Calculated properties

| Formula | Space group | System | Theory | Remark | Result | experiment |
|---|---|---|---|---|---|---|
| Sn3Se4Te2 | C2/m | at 1.5 GPa | PBE | - | lattice constant a 6.848 Å; lattice constant b 11.85 Å; lattice constant c 6.227 Å; density 6.097 g/cm³; mean distance to the nearest neighbour 2.765 Å; mean distance from the Sn site to its 6 nearest neighbours 2.815 Å | - |
| MoTeO6 | Pmn21 | ε_biax = +1% in the (010) plane | rev-vdW-DF2 | - | volume 12.3 Å³ per atom | - |
| PbBi2SnO6 | R3 | +1% biaxial strain in the (10-10) plane | MACE-MPA-0 (machine-learned potential) | - | volume 16.6 Å³ per atom | - |
| NbWCo4 | F-43m | - | r2SCAN | - | magnetic moment 1.12 μB per atom | - |
| CsCdI2Br | Pmmm | uniaxially strained by +2.4% along [010], zero transverse strain | LDA | without LO-TO splitting | highest zone-center phonon 138 cm⁻¹ | - |
| AlBP2 | Pm | uniaxially strained by +1% along [001], zero transverse strain | PBE | - | mean distance to the nearest neighbour 2.093 Å; shortest distance from B to its first shell of neighbours 1.975 Å; longest distance from B to its first shell of neighbours 2.221 Å | - |
| Si2SnGeO8 | Cmm2 | - | PBEsol | - | hole mass (harmonic mean over directions) 1.366 m_e; shear modulus (Hill average) 146.4 GPa; Young's modulus (Hill average) 366.5 GPa; Poisson's ratio (Hill average) 0.252; longitudinal speed of sound in a polycrystal 8.869 km/s | - |
| H3Cu2O3Cl | R-3m | - | r2SCAN | - | volume 10.5 Å³ per atom | volume = 10.50 Å³/atom (diffraction) |